Simulation summary

TaSnS4 (P-3m1, trigonal), neutral tin on the sulfur site (SnS) (next to 3 Ta), simulation box of 24 atoms | r2SCAN+D3(BJ) | mean outward shift of the defect site's first shell of neighbours 0.270 Å | largest shift of a host atom 0.355 Å
ordered AlAs0.8Sb0.2 (R3m, rhombohedral) | PBEsol | hole mass (harmonic mean over directions) 0.269 m_e | shear modulus (Hill average) 36.54 GPa | Young's modulus (Hill average) 92.81 GPa | elastic constant C11 122.4 GPa | elastic constant C12 42.36 GPa
Ta4Nb2CN2 (P1, triclinic) | MACE-MPA-0 (machine-learned potential) | volume 14 Å³/atom
ScNbS4 (P2/m, monoclinic) | PBEsol | density of states within about 0.2 eV of the Fermi level 0.141 states/eV per atom
MgHg2Zn3S6 (Cm), Cu substituting for Zn (site 3 of 3), 1 in 6 | PBEsol (remark: doubtful: it includes the strain energy of another functional's geometry) | substitution energy 1.8 eV
ordered Ga0.5Al0.5N(11-20) surface (P3m1, trigonal), t_film = 6.3 Å | SevenNet-0 (machine-learned potential) | surface energy 1.9 J/m2
zinc blende HgSe (F-43m, cubic) | LDA | lattice constant a 6.086 Å | density 8.238 g/cm³ | mean distance to the nearest neighbour 2.635 Å | mean distance from Se to its 4 nearest neighbours 2.635 Å; vs experimental value: a = 6.084 Å (cubic), density = 8.25 g/cm³ (sphalerite)
Ta2Nb3VN6 (P3, trigonal) | r2SCAN | energy of formation -1.3 eV/atom
Mn3IrN (Pm-3m, cubic) | PBE (remark: doubtful) | density of states within about 0.4 eV of the Fermi level 1.348 states/eV per atom
Hf3Sb (P63/mmc, hexagonal) | PBE | lattice constant a 6.222 Å | lattice constant c 5.148 Å | density 12.65 g/cm³ | mean distance to the nearest neighbour 3.083 Å | shortest distance between two atoms 3.074 Å; vs experimental value: Hf3Sb (Fe3P type, I-4): density = 12.37 g/cm³ (X-ray density, X-ray powder diffraction)
NiFe(11-20) surface (P-6m2, hexagonal), t_film = 6.2 Å | PBEsol | work function 4.3 eV
IrNi2Cu (Pmmm, orthorhombic) | WC | net moment 0.1 μB/atom
Ta2O5 (Cmmm, orthorhombic) | PBE0@PBE | computed smallest direct gap 5.149 eV; vs experimental value: Ta2O5 (Amm2): band gap = 4.0 eV (powder, diffuse reflectance)
ZrTi5N6(1 0 0) surface (C2/m, monoclinic), t_film = 19.2 Å | r2SCAN+rVV10 | density of states within about 0.2 eV of the Fermi level 0.430 states/eV per atom
Mo3CP2 (R32, rhombohedral) | PET-MAD-S 1.6 (machine-learned potential) | shear modulus (Hill average) 157.6 GPa | Young's modulus (Hill average) 388.3 GPa | elastic constant C11 399.7 GPa | elastic constant C12 106.6 GPa | elastic constant C13 173.9 GPa | elastic constant C33 498.5 GPa
rock salt LaSb(1 1 0) surface (Fm-3m, cubic), t_film = 4.6 Å | PBEsol | surface energy 0.9 J/m2
Pb2SnSSe2 (P3m1, trigonal) | PET-MAD-S 1.6 (machine-learned potential) (remark: doubtful: the cell is unstable against strain in DFT) | elastic constant C44 37.57 GPa | Poisson's ratio (Hill average) 0.295 | longitudinal speed of sound in a polycrystal 3.376 km/s | transverse speed of sound in a polycrystal 1.819 km/s | elastic Debye temperature 199.2 K
LiTa2S4, neutral tantalum monovacancy (VTa) in a sheet, simulation box of 28 atoms | PBEsol | height between the outermost atoms 9.547 Å | mean outward shift of the defect site's first shell of neighbours 0.029 Å | largest shift of a host atom 0.179 Å
CuPt-ordered InP0.5As0.5(11-20) surface (R3m, rhombohedral), t_film = 6.3 Å | PBEsol | electron affinity 4.6 eV
BiSbTe3 (P2/m, monoclinic), 2D sheet, 1-layer | PET-MAD-S 1.6+D3(BJ) (machine-learned potential) | energy of formation -0.2 eV/atom
Ti2GeO6 (C222, orthorhombic) | PBE | highest zone-centre vibration of the computed cell 968.4 cm⁻¹
In2SeS (R3m), sheet, 4 layers | LDA (remark: doubtful) | electron affinity 4.7 eV
YScNb2O8 (P2, monoclinic) | SevenNet-0 (machine-learned potential) | bulk modulus 128 GPa
ordered Si0.5Ge0.5 (P3m1, trigonal), neutral hydrogen in an interstitial position (H(i)), simulation box of 32 atoms | rSCAN | computed gap between filled and empty levels 0.000 eV
GaSb, thin film exposing the (100) face, ~11 Å thick, outermost Sb replaced by P | rev-vdW-DF2 | work function 4.7 eV
Ir2PtAl4 (C2/m, monoclinic) | PBE | density 9.287 g/cm³ | mean distance to the nearest neighbour 2.521 Å | lattice constant a 12.15 Å | lattice constant b 4.088 Å | lattice constant c 5.085 Å | β of the conventional cell 103.2 °
In2GaAlO6 (R3) | SevenNet-l3i5 (machine-learned potential) | shear modulus (Hill average) 77.76 GPa | Young's modulus (Hill average) 201.1 GPa | elastic constant C11 317.4 GPa | elastic constant C12 143.8 GPa | elastic constant C13 86.23 GPa | elastic constant C33 228.6 GPa
In3Ag (I4/mmm) | revPBE | density of states within about 0.4 eV of the Fermi level 0.427 states/eV per atom
stishovite (SiO2) (P42/mnm), (110) surface, 14.8 Å film | rVV10 (remark: doubtful: it includes the strain energy of another functional's geometry) | surface energy 1.5 J/m2; vs experimental value: SiO2 (amorphous, fused silica): mean surface energy = 0.3 J/m² (approximate, solid-vapour)
PbSb2O6 (P-31m, trigonal), neutral native lead interstitial (Pb(i)), relative to the pure elements, supercell of 27 atoms | PBEsol (remark: doubtful: it includes the strain energy of another functional's geometry) | defect formation energy 2.5 eV
PtSe2, neutral platinum on the selenium site (PtSe) in a sheet, Pt-rich limit, 36-atom supercell | PBE | defect formation energy 1.3 eV
TiCrS4 (P2/m, monoclinic) | r2SCAN | net moment 0.4 μB/atom